Simulation summary

Ni2Si (Pnma), +2% uniaxial strain along [010] | LDA | D(E) averaged from about 0.4 eV below to about 0.4 eV above EF: 0.418 states/eV per atom
monoclinic InLuSr2Te4 (P2/m, no. 10) | r²SCAN | atomic volume: 34.9 A^3/atom
triclinic C26H17F2NO4 (P-1, no. 2) | rVV10 | cell length a: 9.191 Å | b: 9.338 Å | unit-cell edge length c: 12.13 Å | calculated density: 1.526 g/cm3 | mean nearest-neighbor separation: 1.177 Å | min. O–1NN distance: 1.219 Å [expt.: a = 9.309, b = 9.593, c = 12.074 Å (single crystal, 173 K, single-crystal X-ray diffraction, on the paper's own axes)]
triclinic C15H10O2 (P-1, no. 2), under 1.5 GPa pressure | r2SCAN0 | computed min. direct gap: 3.079 eV